DFT results

Task: estimate the GGA-PBE result for tetragonal La₂CoO₄ (I4/mmm, #139) (under uniaxial strain of -2% in the [100] direction) (remark: doubtful).
Answer: net magnetization 0.30 μB per atom

Task: estimate the PBEsol+SOC result for monoclinic ordered Ga₀.₂₅Al₀.₇₅P₀.₅As₀.₅ (Pm, #6).
Answer: orientationally averaged effective hole mass (harmonic average) 0.253 m0

Q: What does DFT-LDA give for trigonal ordered Si₀.₅Sn₀.₅ (P3m1, #156)?
A: The atomic volume is 26.2 A^3/atom.

Q: What does PBE+D3(BJ) give for hexagonal TaWS₂Te₂ (P6̄m2, #187)?
A: The formation energy is -0.62 eV per atom.

Q: What does GGA-PBE give for AgAs2 (I4/mcm)?
A: The density is 7.125 g/cm³, the mean NN distance is 2.552 Å, the lattice constant a is 6.592 Å, the c-axis lattice parameter is 5.529 Å and the shortest interatomic distance involving Ag is 2.764 Å.

Task: estimate the DFT-LDA result for tetragonal Zr₂As₃Se (P4mm, #99) (remark: doubtful: it includes the strain energy of another functional's geometry).
Answer: formation energy -1.04 eV per atom

Task: estimate the GGA-PBE result for Zn2SSe (R3m) (at 2 GPa).
Answer: atomic volume 21.1 A^3/atom

Q: What does SCAN give for orthorhombic LaTaN₂O (Fmmm, #69) (remark: doubtful: it includes the strain energy of another functional's geometry)?
A: The formation energy is -2.23 eV per atom.

Q: What does MACE-MPA-0 (machine-learned potential) give for hexagonal ordered InGa₀.₅Al₀.₅O₃ (P6̄m2, #187) (biaxial ε∥ = +1%, (0001) plane)?
A: The atomic volume is 11.8 A^3/atom.

Measurements on unstrained CuInO2 (3-layer polytype, R-3m) find a highest zone-centre phonon of 678 cm⁻¹ (powder, Raman).
Task: estimate the PET-OMat-S (machine-learned potential) result for 3R-CuInO₂ (biaxial ε∥ = -3%, (0001) plane) (remark: without LO-TO splitting).
Answer: ω_max(Γ) 636 cm⁻¹

Q: What does GGA-PBEsol give for trigonal ordered Mg₀.₂₅Cd₀.₅Zn₀.₂₅S (P3m1, #156) (+1.5% equibiaxial strain in (0001), other strain components zero)?
A: The mean NN distance is 2.441 Å, the smallest first-neighbour distance of sulfur is 2.335 Å and the longest center-to-vertex distance in the S coordination polyhedron is 2.541 Å.

Task: estimate the optB88-vdW result for cubic Ni₃Zn (Pm3̄m, #221).
Answer: net magnetization 0.31 μB per atom